First-principles data

| Formula | Space group | System | Method | Remark | Result | measured |
|---|---|---|---|---|---|---|
| AuPt4 | I4/m, #87 | - | SCAN | - | electronic DOS in a window of about ±0.4 eV centered on the Fermi energy 1.139 states/eV per atom | - |
| Mn3V6Ti2Hf | Immm, #71 | under biaxial strain of -3.6% in the (001) plane, other dimensions fixed | BEEF-vdW | - | electronic DOS in a window of about ±0.4 eV centered on the Fermi energy 0.991 states/eV per atom | - |
| Mo3TiSi2 | Fmm2, #42 | - | r2SCAN | - | electronic DOS in a window of about ±0.4 eV centered on the Fermi energy 0.762 states/eV per atom; ω_max(Γ) of the simulation cell 467.7 cm⁻¹; E_mix (ref. Ti2Si and Mo2Si, both I4/mcm) -36.05 meV per atom | - |
| NiCu3Mo2Ti6 | I4mm, #107 | - | HSEsol | - | electronic DOS in a window of about ±0.4 eV centered on the Fermi energy 0.770 states/eV per atom | - |
| CuAuCaSi2 | F222, #22 | - | r2SCAN | - | electronic DOS in a window of about ±0.4 eV centered on the Fermi energy 0.299 states/eV per atom; ω_max(Γ) of the simulation cell 433.3 cm⁻¹ | - |
| Tl6Si5 | R-3c, #167 | - | LDA | - | electronic DOS in a window of about ±0.4 eV centered on the Fermi energy 0.326 states/eV per atom | - |
| Si6GeCSn4 | C2 | -1.2% biaxial strain in the (001) plane | OFR2 | - | electronic DOS in a window of about ±0.4 eV centered on the Fermi energy 0.126 states/eV per atom | - |
| AlRuNb6C4 | P-6m2, #187 | - | rev-vdW-DF2 | - | electronic DOS in a window of about ±0.4 eV centered on the Fermi energy 0.464 states/eV per atom | - |
| PtPb2SeS2 | C2/c, #15 | - | vdW-DF-cx | - | electronic DOS in a window of about ±0.4 eV centered on the Fermi energy 0.346 states/eV per atom | - |
| Rh3NiRu4P4 | P-43m, #215 | - | PBEsol | doubtful | electronic DOS in a window of about ±0.4 eV centered on the Fermi energy 0.737 states/eV per atom | - |
| Sc2Sb | P4/nmm, #129 | - | HSEsol | - | electronic DOS in a window of about ±0.4 eV centered on the Fermi energy 0.633 states/eV per atom | - |
| 4Hb-TaS2 | P63/mmc | +1% biaxial strain in the (0001) plane, other dimensions held | rVV10 | - | electronic DOS in a window of about ±0.4 eV centered on the Fermi energy 0.565 states/eV per atom; energy relative to the unstrained structure 2.785 meV per atom; mean in-plane stress σ∥ (positive = tensile) 2.197 GPa | - |
| Hg2ZnAu6Pt3 | Cmm2, #35 | (100)-plane biaxial strain: -1% | GAM | - | electronic DOS in a window of about ±0.4 eV centered on the Fermi energy 0.325 states/eV per atom; mean in-plane stress σ∥ (positive = tensile) -0.915 GPa | - |
| Ti2Bi5Se12 | C2/m | - | LDA | - | electronic DOS in a window of about ±0.4 eV centered on the Fermi energy 0.333 states/eV per atom | - |
| PdCo2Y3 | P4/mmm, #123 | - | r2SCAN | - | electronic DOS in a window of about ±0.4 eV centered on the Fermi energy 0.440 states/eV per atom; spin polarization around the Fermi energy 25.73 %; ω_max(Γ) of the simulation cell 191.8 cm⁻¹; maximum local spin moment 1.380 Bohr magnetons | - |
| MnP-type platinum monogermanide | Pnma, #62 | - | TM | - | electronic DOS in a window of about ±0.4 eV centered on the Fermi energy 0.267 states/eV per atom | - |
| Pt3Co3Mo2CrTa3 | P-1, #2 | - | HSE06 | doubtful: it relaxed to a cell whose proportions differ from the given one's by over 8% | electronic DOS in a window of about ±0.4 eV centered on the Fermi energy 0.493 states/eV per atom; spin polarization around the Fermi energy 1.43 %; maximum local spin moment 3.462 Bohr magnetons | - |
| W3ZrSe7Te | P3m1, #156 | - | HSE06+D3(BJ) | - | electronic DOS in a window of about ±0.4 eV centered on the Fermi energy 0.121 states/eV per atom | - |
| ordered ScTaSn0.75Ge0.25 | I4mm, #107 | - | vdW-DF3-opt1 | - | electronic DOS in a window of about ±0.4 eV centered on the Fermi energy 0.744 states/eV per atom | - |
| Sn2CaGe2 | C2/m, #12 | - | HSE06 | - | electronic DOS in a window of about ±0.4 eV centered on the Fermi energy 0.237 states/eV per atom | - |
| Lu2InSn3O6 | C2/m | - | PBEsol+D3(BJ) | - | electronic DOS in a window of about ±0.4 eV centered on the Fermi energy 0.133 states/eV per atom | - |
| In6BiSbTe4 | C2/m | - | AM05 | - | electronic DOS in a window of about ±0.4 eV centered on the Fermi energy 0.360 states/eV per atom | - |
| ordered Mg0.5Cd0.5B2 | Pmmm, #47 | - | vdW-DF-cx | - | electronic DOS in a window of about ±0.4 eV centered on the Fermi energy 0.209 states/eV per atom | - |
| ordered ZrTe0.25Se0.75 | I4mm, #107 | - | LDA | - | electronic DOS in a window of about ±0.4 eV centered on the Fermi energy 0.556 states/eV per atom; E_mix (ref. ZrTe and ZrSe, both P4/nmm) 21.16 meV per atom | - |
| SnZnTi2 | C2/m, #12 | - | PBEsol | - | electronic DOS in a window of about ±0.4 eV centered on the Fermi energy 0.798 states/eV per atom | - |
| InAl2Co6Zr3 | Immm, #71 | - | HSE06 | - | electronic DOS in a window of about ±0.4 eV centered on the Fermi energy 0.399 states/eV per atom; spin polarization around the Fermi energy -30.72 %; maximum local spin moment 1.848 Bohr magnetons | - |
| Sn2HfSe4Te2 | C2/m, #12 | - | LDA | - | electronic DOS in a window of about ±0.4 eV centered on the Fermi energy 0.363 states/eV per atom | - |
| InGeSb | P3m1, #156 | - | r2SCAN | - | electronic DOS in a window of about ±0.4 eV centered on the Fermi energy 0.340 states/eV per atom; ω_max(Γ) of the simulation cell 165.4 cm⁻¹ | - |
| PtCo | Pmma, #51 | - | HSEsol | not the ground state | electronic DOS in a window of about ±0.4 eV centered on the Fermi energy 0.353 states/eV per atom; ω_max(Γ) of the simulation cell 235.8 cm⁻¹; maximum local spin moment 2.398 Bohr magnetons | PtCo (P4/mmm): ordered moment = 1.7 μB (powder, for Co, neutron diffraction) |
| InCdMg | F-43m, #216 | - | r2SCAN | - | electronic DOS in a window of about ±0.4 eV centered on the Fermi energy 0.360 states/eV per atom; ω_max(Γ) of the simulation cell 190.2 cm⁻¹ | - |
| Ag10PtAu | Fmmm | - | r2SCAN | - | electronic DOS in a window of about ±0.4 eV centered on the Fermi energy 0.264 states/eV per atom | - |
| Pt2Ir2Ca4C3N | Fmmm, #69 | constrained to the Sr4Ir2Pt2C3N lattice | optB86b-vdW | - | electronic DOS in a window of about ±0.4 eV centered on the Fermi energy 0.374 states/eV per atom | - |